DFT results

Compound	Space group	Theory	Average volume per atom [Å^3/atom]	measured
Al3BN4	Cm	r2SCAN	9	-
Cu13Ga2	C2/m	r2SCAN	12	-
FeIn(BO3)2	R-3	r²SCAN+U	10	-
K5Te3	I4/m	r2SCAN	38	volume = 37.56 Å³/atom (diffraction)
La3InO6	Cmc21	r2SCAN	16	-
NaCu2TaS4	Ama2	r²SCANh	24	-
murdochite-type Ni6MnO8	Fm-3m	r²SCAN+U	10	volume = 9.60 Å³/atom (diffraction)
Cr23C6-type Co20Al3B6	-	r2SCAN	10	-
MnIn3	P42/mnm	r2SCAN	23	-
half-Heusler ZrPdSn	-	r2SCAN	21	volume = 21.05 Å³/atom (diffraction)
TbFe2Al	P-3m1	r2SCAN	17	-
Ca4MnO5	C2/m	r²SCAN+U	13	-